DFT results

cubic aluminium arsenide by PET-MAD-S 1.6 (machine-learned potential) → volume per atom 22.9 Å3/atom; vs observed: volume = 22.67 Å³/atom (diffraction)